Computed values

r2SCAN, harmonic gives BaHg2Pb2 (I4/mmm) (element: Ba) a lowest optical phonon at Γ (negative if imaginary) by r2SCAN of 16 cm⁻¹, a highest phonon at Γ without the LO shift by r2SCAN of 123 cm⁻¹, a lowest phonon among the waves that double the cell (negative if imaginary) by r2SCAN of 18 cm⁻¹, a most imaginary phonon (negative, or 0 if there is none) by r2SCAN of 0 cm⁻¹, a top of the phonon spectrum by r2SCAN of 127 cm⁻¹ and a mean phonon frequency by r2SCAN of 60 cm⁻¹. r2SCAN+rVV10, harmonic predicts that Rb2K2MgP2 (R-3m) (element: K) has a lowest optical phonon at Γ (negative if imaginary) by r2SCAN of 41 cm⁻¹, a highest phonon at Γ without the LO shift by r2SCAN of 479 cm⁻¹, a lowest phonon among the waves that double the cell (negative if imaginary) by r2SCAN of 22 cm⁻¹, a most imaginary phonon (negative, or 0 if there is none) by r2SCAN of 0 cm⁻¹, a top of the phonon spectrum by r2SCAN of 495 cm⁻¹ and a mean phonon frequency by r2SCAN of 128 cm⁻¹. r2SCAN, harmonic predicts that cubic BaZrO3 (Pm-3m) (element: Ba) has a lowest optical phonon at Γ (negative if imaginary) by r2SCAN of 104 cm⁻¹, a highest phonon at Γ without the LO shift by r2SCAN of 495 cm⁻¹, a lowest phonon among the waves that double the cell (negative if imaginary) by r2SCAN of -22 cm⁻¹, a most imaginary phonon (negative, or 0 if there is none) by r2SCAN of -22 cm⁻¹ and a top of the phonon spectrum by r2SCAN of 800 cm⁻¹. Measurements on it find a highest zone-centre phonon of 516 cm⁻¹ (cubic perovskite, single crystal, infrared reflectivity with Kramers-Kronig analysis). r2SCAN, harmonic gives K3Pd4Ag6Au5 (P6/mmm) (at: L) a lowest optical phonon at Γ (negative if imaginary) by r2SCAN of 34 cm⁻¹, a highest phonon at Γ without the LO shift by r2SCAN of 211 cm⁻¹, a lowest phonon among the waves that double the cell (negative if imaginary) by r2SCAN of -19 cm⁻¹, a most imaginary phonon (negative, or 0 if there is none) by r2SCAN of -19 cm⁻¹, a top of the phonon spectrum by r2SCAN of 214 cm⁻¹ and a lowest phonon at L (negative if imaginary) by r2SCAN of -19 cm⁻¹. r2SCAN, harmonic gives zinc blende cadmium(II) telluride (F-43m) (element: Te) a lowest optical phonon at Γ (negative if imaginary) by r2SCAN of 136 cm⁻¹, a highest phonon at Γ without the LO shift by r2SCAN of 136 cm⁻¹, a lowest phonon among the waves that double the cell (negative if imaginary) by r2SCAN of 29 cm⁻¹, a most imaginary phonon (negative, or 0 if there is none) by r2SCAN of 0 cm⁻¹, a top of the phonon spectrum by r2SCAN of 162 cm⁻¹ and a mean phonon frequency by r2SCAN of 99 cm⁻¹. In experiments on it, the highest zone-centre phonon is 141 cm⁻¹ (Raman scattering). r2SCAN, harmonic predicts that CsAgO (Cmcm) (element: Cs) has a lowest optical phonon at Γ (negative if imaginary) by r2SCAN of 4 cm⁻¹, a highest phonon at Γ without the LO shift by r2SCAN of 515 cm⁻¹, a lowest phonon among the waves that double the cell (negative if imaginary) by r2SCAN of 7 cm⁻¹, a most imaginary phonon (negative, or 0 if there is none) by r2SCAN of 0 cm⁻¹, a top of the phonon spectrum by r2SCAN of 544 cm⁻¹ and a mean phonon frequency by r2SCAN of 171 cm⁻¹. r2SCAN, harmonic gives LiTlO2 (I4_1/amd) (element: Li) a lowest optical phonon at Γ (negative if imaginary) by r2SCAN of 45 cm⁻¹, a highest phonon at Γ without the LO shift by r2SCAN of 455 cm⁻¹, a lowest phonon among the waves that double the cell (negative if imaginary) by r2SCAN of 16 cm⁻¹, a most imaginary phonon (negative, or 0 if there is none) by r2SCAN of 0 cm⁻¹, a top of the phonon spectrum by r2SCAN of 552 cm⁻¹ and a mean phonon frequency by r2SCAN of 237 cm⁻¹. r2SCAN, harmonic gives fluorite-type copper dialuminide (element: Al) a lowest optical phonon at Γ (negative if imaginary) by r2SCAN of 269 cm⁻¹, a highest phonon at Γ without the LO shift by r2SCAN of 291 cm⁻¹, a lowest phonon among the waves that double the cell (negative if imaginary) by r2SCAN of 113 cm⁻¹, a most imaginary phonon (negative, or 0 if there is none) by r2SCAN of 0 cm⁻¹, a top of the phonon spectrum by r2SCAN of 333 cm⁻¹ and a mean phonon frequency by r2SCAN of 232 cm⁻¹. r2SCAN, harmonic predicts that LiPdH (P4/mmm) (element: H) has a lowest optical phonon at Γ (negative if imaginary) by r2SCAN of 220 cm⁻¹, a highest phonon at Γ without the LO shift by r2SCAN of 994 cm⁻¹, a lowest phonon among the waves that double the cell (negative if imaginary) by r2SCAN of 58 cm⁻¹, a most imaginary phonon (negative, or 0 if there is none) by r2SCAN of 0 cm⁻¹, a top of the phonon spectrum by r2SCAN of 994 cm⁻¹ and a mean phonon frequency by r2SCAN of 379 cm⁻¹. r2SCAN+rVV10, harmonic predicts that AsTe (Fm-3m) has a lowest optical phonon at Γ (negative if imaginary) by r2SCAN of 148 cm⁻¹, a highest phonon at Γ without the LO shift by r2SCAN of 148 cm⁻¹, a lowest phonon among the waves that double the cell (negative if imaginary) by r2SCAN of 36 cm⁻¹, a most imaginary phonon (negative, or 0 if there is none) by r2SCAN of 0 cm⁻¹, a top of the phonon spectrum by r2SCAN of 162 cm⁻¹ and a mean phonon frequency by r2SCAN of 96 cm⁻¹. r2SCAN, harmonic gives LiB2O3F (R3) (element: F) a lowest optical phonon at Γ (negative if imaginary) by r2SCAN of 102 cm⁻¹, a highest phonon at Γ without the LO shift by r2SCAN of 1300 cm⁻¹, a lowest phonon among the waves that double the cell (negative if imaginary) by r2SCAN of 30 cm⁻¹, a most imaginary phonon (negative, or 0 if there is none) by r2SCAN of 0 cm⁻¹, a top of the phonon spectrum by r2SCAN of 1458 cm⁻¹ and a mean phonon frequency by r2SCAN of 620 cm⁻¹. r2SCAN, harmonic gives NaVMoO6 (P3) a lowest optical phonon at Γ (negative if imaginary) by r2SCAN of 157 cm⁻¹, a highest phonon at Γ without the LO shift by r2SCAN of 880 cm⁻¹, a lowest phonon among the waves that double the cell (negative if imaginary) by r2SCAN of 52 cm⁻¹, a most imaginary phonon (negative, or 0 if there is none) by r2SCAN of 0 cm⁻¹, a top of the phonon spectrum by r2SCAN of 902 cm⁻¹ and a mean phonon frequency by r2SCAN of 394 cm⁻¹. harmonic phonons (r2SCAN, with PBE+U's Born charges) predicts that gamma-lithium iron dioxide has a lowest optical phonon at Γ (negative if imaginary) by r2SCAN of 130 cm⁻¹, a highest phonon at Γ without the LO shift by r2SCAN of 526 cm⁻¹, a lowest phonon among the waves that double the cell (negative if imaginary) by r2SCAN of 107 cm⁻¹, a most imaginary phonon (negative, or 0 if there is none) by r2SCAN of 0 cm⁻¹, a top of the phonon spectrum by r2SCAN of 642 cm⁻¹ and a mean phonon frequency by r2SCAN of 353 cm⁻¹. r2SCAN, harmonic predicts that RbNa3Mg4F12 (R3) has a lowest optical phonon at Γ (negative if imaginary) by r2SCAN of 61 cm⁻¹, a highest phonon at Γ without the LO shift by r2SCAN of 548 cm⁻¹, a lowest phonon among the waves that double the cell (negative if imaginary) by r2SCAN of 48 cm⁻¹, a most imaginary phonon (negative, or 0 if there is none) by r2SCAN of 0 cm⁻¹, a top of the phonon spectrum by r2SCAN of 580 cm⁻¹ and a mean phonon frequency by r2SCAN of 266 cm⁻¹. r2SCAN, harmonic predicts that rock salt columbium carbide (Fm-3m) (element: Nb) has a lowest optical phonon at Γ (negative if imaginary) by r2SCAN of 512 cm⁻¹, a highest phonon at Γ without the LO shift by r2SCAN of 512 cm⁻¹, a lowest phonon among the waves that double the cell (negative if imaginary) by r2SCAN of 87 cm⁻¹, a most imaginary phonon (negative, or 0 if there is none) by r2SCAN of 0 cm⁻¹, a top of the phonon spectrum by r2SCAN of 649 cm⁻¹ and a mean phonon frequency by r2SCAN of 376 cm⁻¹. As measured, NbC (Fm-3m) has a zone-centre TO phonon of 17 THz (zone-centre optical mode, TO and LO not distinguished). r2SCAN, harmonic gives Mg3Sb (Pm-3m) a lowest optical phonon at Γ (negative if imaginary) by r2SCAN of 108 cm⁻¹, a highest phonon at Γ without the LO shift by r2SCAN of 246 cm⁻¹, a lowest phonon among the waves that double the cell (negative if imaginary) by r2SCAN of 64 cm⁻¹, a most imaginary phonon (negative, or 0 if there is none) by r2SCAN of 0 cm⁻¹, a top of the phonon spectrum by r2SCAN of 278 cm⁻¹ and a mean phonon frequency by r2SCAN of 152 cm⁻¹. r2SCAN, harmonic predicts that CaBC5 (Amm2) has a lowest optical phonon at Γ (negative if imaginary) by r2SCAN of 143 cm⁻¹, a highest phonon at Γ without the LO shift by r2SCAN of 1397 cm⁻¹, a lowest phonon among the waves that double the cell (negative if imaginary) by r2SCAN of -12 cm⁻¹ and a top of the phonon spectrum by r2SCAN of 1398 cm⁻¹. r2SCAN+rVV10, harmonic predicts that Tl2MgBr2Cl2 (I4/mmm) has a lowest optical phonon at Γ (negative if imaginary) by r2SCAN of 29 cm⁻¹, a highest phonon at Γ without the LO shift by r2SCAN of 318 cm⁻¹, a lowest phonon among the waves that double the cell (negative if imaginary) by r2SCAN of 11 cm⁻¹, a most imaginary phonon (negative, or 0 if there is none) by r2SCAN of 0 cm⁻¹, a top of the phonon spectrum by r2SCAN of 344 cm⁻¹ and a mean phonon frequency by r2SCAN of 112 cm⁻¹. r2SCAN+rVV10, harmonic gives GaSCl (Pnma) a lowest optical phonon at Γ (negative if imaginary) by r2SCAN of -19 cm⁻¹, a highest phonon at Γ without the LO shift by r2SCAN of 431 cm⁻¹, a lowest phonon among the waves that double the cell (negative if imaginary) by r2SCAN of -14 cm⁻¹, a most imaginary phonon (negative, or 0 if there is none) by r2SCAN of -19 cm⁻¹ and a top of the phonon spectrum by r2SCAN of 443 cm⁻¹. r2SCAN+rVV10, harmonic gives ZnAl2GeN4 (Pmn2_1) (element: Ge) a lowest optical phonon at Γ (negative if imaginary) by r2SCAN of 140 cm⁻¹, a highest phonon at Γ without the LO shift by r2SCAN of 797 cm⁻¹, a lowest phonon among the waves that double the cell (negative if imaginary) by r2SCAN of 117 cm⁻¹, a most imaginary phonon (negative, or 0 if there is none) by r2SCAN of 0 cm⁻¹, a top of the phonon spectrum by r2SCAN of 873 cm⁻¹ and a mean phonon frequency by r2SCAN of 476 cm⁻¹. r2SCAN, harmonic predicts that La3Al (Pm-3m) has a lowest optical phonon at Γ (negative if imaginary) by r2SCAN of 34 cm⁻¹, a highest phonon at Γ without the LO shift by r2SCAN of 148 cm⁻¹, a lowest phonon among the waves that double the cell (negative if imaginary) by r2SCAN of 19 cm⁻¹, a most imaginary phonon (negative, or 0 if there is none) by r2SCAN of 0 cm⁻¹, a top of the phonon spectrum by r2SCAN of 186 cm⁻¹ and a mean phonon frequency by r2SCAN of 86 cm⁻¹. r2SCAN+rVV10, harmonic predicts that CaSbIO7 (Imma) (element: Sb) has a lowest optical phonon at Γ (negative if imaginary) by r2SCAN of 84 cm⁻¹, a highest phonon at Γ without the LO shift by r2SCAN of 849 cm⁻¹, a lowest phonon among the waves that double the cell (negative if imaginary) by r2SCAN of -3 cm⁻¹ and a top of the phonon spectrum by r2SCAN of 893 cm⁻¹. r2SCAN+rVV10, harmonic predicts that Rh3Te4 (C2/m) (element: Te) has a lowest optical phonon at Γ (negative if imaginary) by r2SCAN of 62 cm⁻¹, a highest phonon at Γ without the LO shift by r2SCAN of 254 cm⁻¹, a lowest phonon among the waves that double the cell (negative if imaginary) by r2SCAN of 38 cm⁻¹, a most imaginary phonon (negative, or 0 if there is none) by r2SCAN of 0 cm⁻¹, a top of the phonon spectrum by r2SCAN of 258 cm⁻¹ and a mean phonon frequency by r2SCAN of 155 cm⁻¹. r2SCAN+rVV10, harmonic predicts that Zr5Ti9S28 (P2/m) has a lowest optical phonon at Γ (negative if imaginary) by r2SCAN of 27 cm⁻¹, a highest phonon at Γ without the LO shift by r2SCAN of 371 cm⁻¹, a lowest phonon among the waves that double the cell (negative if imaginary) by r2SCAN of 12 cm⁻¹, a most imaginary phonon (negative, or 0 if there is none) by r2SCAN of 0 cm⁻¹, a top of the phonon spectrum by r2SCAN of 388 cm⁻¹ and a mean phonon frequency by r2SCAN of 227 cm⁻¹.